Calculated properties

GGA-PBE run on AsTi in #194, uniaxially strained by -1% along [1-100] finished: a = 3.628 angstrom, cell parameter along the c axis = 12.14 angstrom, theoretical density = 5.856 g/cm³, average nearest-neighbour interatomic distance = 2.562 angstrom, d_min(Ti–first shell) = 2.535 angstrom, maximum distance from Ti to its first-shell neighbors = 2.650 angstrom; vs measured: unstrained AsTi (P63/mmc): a = 3.642, c = 12.092 Å (powder XRD)
GLLB-SC run on Al4AsP2Sb in #25, at 1.5 gigapascals finished: calculated E_g = 1.14 eV
r²SCAN+D3(BJ) run on diamond (C) finished: static dielectric constant = 5.8; vs measured: static permittivity = 5.7 (roughly)
GGA-PBEsol run on BNi3 in #62, uniaxially strained by -2.4% along [010] finished: density of states N(E) averaged over approximately E_F ± 0.4 eV = 0.887 states/eV per atom, E_strained − E_unstrained = 3.926 meV atom⁻¹, tension-positive uniaxial stress = -5.730 GPa
GGA-PBE run on LaO7ScSi2 in #5, -1% (001) biaxial strain finished: E_strained − E_unstrained = 1.783 meV atom⁻¹, mean in-plane normal stress in the tension-positive convention = -2.006 GPa
PET-OMAD-S (machine-learned potential) run on Ir7Pt in #65, +2.4% (010) biaxial strain finished: volume per atom = 14.6 Å^3/atom
SevenNet-l3i5 (machine-learned potential) run on PrLuAgZn in P4mm finished: ΔH_f = -0.32 eV atom⁻¹
PW91 run on AlB2InN4 in #156 finished: ΔH_f = -0.54 eV atom⁻¹
DFT-LDA run on In2PSb in #115 finished: bulk modulus B = 56 GPa
GGA-PBEsol run on Hf2S7SeSn2 in #8, -2% (001) biaxial strain finished: a = 12.45 angstrom, cell parameter along the b axis = 7.106 angstrom, cell parameter along the c axis = 7.288 angstrom, theoretical density = 5.553 g/cm³, average nearest-neighbour interatomic distance = 2.528 angstrom, d_min(Se–first shell) = 2.669 angstrom
GGA-PBE run on TiSi in Cmmm, +2% biaxial strain in the (100) plane (remark: doubtful) finished: E_strained − E_unstrained = 5.952 meV atom⁻¹
GGA-PBE run on IrMoSi in #216, fixed MoCoSi cell finished: lowest zone-centre optic mode frequency (negative when imaginary) = 320.0 1/cm
GGA-PBE run on RhMoAl2 in P4/mmm finished: volume per atom = 14.4 Å^3/atom
GGA-PBE run on CsW2O6 in Fd-3m, +1% biaxial strain in the (001) plane (remark: doubtful: the average over energy may be far from the value at the Fermi level itself, and can even change the other way) finished: density of states N(E) averaged over approximately E_F ± 0.4 eV = 0.506 states/eV per atom
GGA-PBEsol run on Mg3O4Zn in #166 finished: c33 = 331.1 GPa, c44 = 86.63 GPa, ν_H = 0.243, v_L (polycrystal) = 8.228 km/s, isotropic aggregate V_S = 4.792 km/s, Debye temperature from elastic wave velocities = 748.5 K
PET-MAD-S 1.6 (machine-learned potential) run on Bi2Pb2Te5 in #8 finished: ΔH_f = -0.34 eV atom⁻¹; vs measured: Bi2Pb2Te5 (P-3m1): formation enthalpy = -225 kJ/mol
GGA-PBEsol run on In2LiRh in #225 finished: density of states N(E) averaged over approximately E_F ± 0.2 eV = 0.368 states/eV per atom, average Fermi velocity = 9.039 10⁵ m/s, Drude ħω_p (rms average over x, y and z) = 7.003 eV, direction-averaged ρλ = 9.356 10⁻¹⁶ Ω m²
PET-OMat-S+D3(BJ) (machine-learned potential) run on MgBe2Zn3Se6 in P31m (remark: without LO-TO splitting) finished: ω_max(Γ) = 500 1/cm
PBE+D3(BJ) run on GaInTe2 in #160 finished: theoretical density = 5.690 g/cm³, average nearest-neighbour interatomic distance = 2.690 angstrom, a = 4.186 angstrom, cell parameter along the c axis = 25.37 angstrom, mean distance between the tellurium site and the 3 closest atoms = 2.769 angstrom
r²SCAN+rVV10 run on AlBAs2 in Amm2 (remark: doubtful: it includes the strain energy of another functional's geometry) finished: ΔH_f = 0.31 eV atom⁻¹
PET-OMAD-S+D3(BJ) (machine-learned potential) run on In2GaP2As in Imm2 finished: volume per atom = 23.7 Å^3/atom
DFT-LDA run on SnTe2 in #227, -1.5% (001) biaxial strain finished: density of states N(E) averaged over approximately E_F ± 0.4 eV = 0.629 states/eV per atom, mean in-plane normal stress in the tension-positive convention = -0.769 GPa
GGA-PBEsol run on Ni5Pd2 in #12, magnetic ordering: ferromagnetic finished: net magnetization = 0.57 μB/atom
GFN1-xTB (tight binding) run on PbSi9 in #82, strained +5.4% in shear between [110] and [001] (remark: doubtful: the gap is so narrow that the bands may be crossed or inverted) finished: calculated smallest valence-to-conduction band gap at the same k-point = 0.518 eV